Computed values

formula & symmetry & system & theory & remark & result & lab value \\
\hline
rhombohedral Pt₄GeSi₃ & R3m, rhombohedral & - & TPSS & doubtful: it includes the strain energy of another functional's geometry & E_f -0.46 eV atom⁻¹ & - \\
HfGeO4 & Cmmm & - & HSE03 & - & calculated band-gap energy 2.91 eV & - \\
Ga₂SeS & - & nanosheet & HSE06@PBE & doubtful & ionization potential 6.65 eV & - \\
H12CuSnN2O6 & P-1 & -1.5% biaxial strain in the (100) plane & r²SCAN+D3(BJ) & - & lattice parameter a 4.815 Å; lattice constant b 5.429 Å; c-axis length 6.505 Å; mass per unit volume 3.283 g/cm3; mean distance to the closest neighbouring atom 1.093 Å; minimum first-shell distance around Sn 2.049 Å & - \\
triclinic Ge₅SSe₂Te₂ & P1, triclinic & - & WC & doubtful: it includes the strain energy of another functional's geometry & E_f -0.17 eV atom⁻¹ & - \\
TiZr2O6 & Immm & at 1.5 GPa & r²SCANh & - & calculated direct gap Eg,dir 3.017 eV & - \\
monoclinic ZnHgBa₂O₄ & P2, monoclinic & (100) biaxial strain, ε = +1.5% & DFT (PBE) & - & maximum distance from Ba to its first-shell neighbors 2.792 Å; ε⊥ (normal to the (100) plane) -1.556 % & - \\
rhombohedral PdCo & R3̄m, rhombohedral & biaxially strained by +1.5% in the (101̄0) plane, cell otherwise fixed & WC & - & average DOS within approximately ±0.2 eV of the Fermi level 1.151 states/eV per atom; mean Fermi velocity ⟨vF⟩ 3.430 10⁵ m/s; spin polarisation near the Fermi level -74.58 %; maximum site-projected spin moment 1.953 Bohr magnetons & unstrained PdCo (phase not stated): ordered moment 2 μB (for Co, neutron diffraction) \\
wurtzite GaN & - & - & mBJ & - & calculated direct gap Eg,dir 2.894 eV & band gap 3.4 eV (wurtzite, at Γ) \\
hexagonal HgTe & P6₄22, hexagonal & - & DFT-LDA & - & frequency of the lowest Γ-point optical mode (negative values denote imaginary frequencies) -35.95 cm^-1 & - \\
hexagonal MoWS₄ & P6̄m2, hexagonal & (0001) biaxial strain, ε = -3% & PBE0@PBE & - & calculated band-gap energy 2.03 eV & unstrained MoWS4 (alloy, P63/mmc): band gap 1.4 eV (photoluminescence at ambient conditions) \\
hexagonal SiGe & P6₃mc, hexagonal & (112̄0) biaxial strain, ε = -1.5% & DFT (PBEsol) & - & strain energy per atom 5.616 meV/atom; half-trace of the in-plane stress tensor (compression negative) -2.695 GPa & - \\
hexagonal Mo₂WTaC₄ & P6̄m2, hexagonal & - & AM05 & - & calculated band-gap energy 0.00 eV & - \\
orthorhombic Ge₂N₂O & Cmc2₁, orthorhombic & (001) biaxial strain, ε = +2% & mBJ & - & CBM effective mass 0.35 mₑ & - \\
CsCdBr3 & P63/mmc & - & PBE+D3 & - & volume 35.5 Å³/atom & CsCdBr3 (P63mc): volume 34.87 Å³/atom (293 K, diffraction) \\
YScAlN3 & P3m1 & - & PET-MAD-S 1.6 (machine-learned potential) & - & G_VRH 121.6 GPa; VRH Young's modulus 300.3 GPa; second-order elastic constant C11 355.9 GPa; second-order elastic constant C12 123.8 GPa; second-order elastic constant C13 78.93 GPa; second-order elastic constant C33 422.6 GPa & - \\
Si11C & Pm & +1% biaxial strain in the (001) plane, other dimensions held & DFT (PBEsol) & - & calculated band-gap energy 0.00 eV & - \\
orthorhombic Pb₂TeS & Fmmm, orthorhombic & P = 4 GPa & DFT (PBEsol) & - & average DOS within approximately ±0.2 eV of the Fermi level 0.342 states/eV per atom & - \\
cubic GaIn₃Sb₄ & P4̄3m, cubic & - & DFT (PBEsol) & doubtful: it includes the strain energy of another functional's geometry & E_f -0.06 eV atom⁻¹ & - \\
rhombohedral VNb₄C₅ & R3̄m, rhombohedral & biaxially strained by +2% in the (112̄0) plane, cell otherwise fixed & DFT (r2SCAN) & - & average DOS within approximately ±0.2 eV of the Fermi level 0.424 states/eV per atom & - \\
monoclinic In₄Ag₂LiNaS₈ & C2, monoclinic & - & HSE06@PBE & - & calculated band-gap energy 2.20 eV & - \\
tetragonal HfZrO₄ & P4̄m2, tetragonal & (001) biaxial strain, ε = +2% & DFT (PBE) & - & volume 11.8 Å³/atom & - \\
Co2CrCGe & Cmcm & - & DFT (PBE) & - & lattice parameter a 2.853 Å; lattice constant b 9.693 Å; c-axis length 7.852 Å & - \\
BAs & - & nanosheet & GFN1-xTB (tight binding) & - & calculated band-gap energy 0.47 eV & - \\
rhombohedral Fe₂BiRuO₆ & R3, rhombohedral & P = 3 GPa & DFT (PBE) & - & lattice parameter a 5.325 Å; c-axis length 14.16 Å; mass per unit volume 7.417 g/cm3; mean distance to the closest neighbouring atom 1.990 Å & - \\
orthorhombic Pb₂ZrBaSe₇ & Imma, orthorhombic & - & SevenNet-l3i5 (machine-learned potential) & without LO-TO splitting & highest Γ-point phonon frequency 187 cm^-1 & - \\
wurtzite AlAs & P63mc & - & DFT (r2SCAN) & doubtful & CBM effective mass 0.31 mₑ & AlAs (zincblende, F-43m): electron mass 0.35 m_e (300 K) \\
VHfSe₄ & - & nanosheet, uniaxial strain εxx = +1%, x ∥ shortest lattice vector & PET-OMat-S (machine-learned potential) & - & strain energy per atom 0.686 meV/atom; σ2D (uniaxial, tensile positive) 0.590 N/m & - \\
cubic Co₇Hf₄Ge₆ & Im3̄m, cubic & (110) biaxial strain, ε = +1.5% & DFT (PBE) & - & volume 14.5 Å³/atom & - \\
rhombohedral LuYO₃ & R3̄c, rhombohedral & - & DFT (PBEsol) & - & CBM effective mass 0.46 mₑ & - \\
TaAg3 & Pm-3m & - & DFT-LDA & - & volume 16.6 Å³/atom & - \\
tetragonal CuBa₂O₂Te & P4/mmm, tetragonal & - & rev-vdW-DF2 & - & volume 22.7 Å³/atom & - \\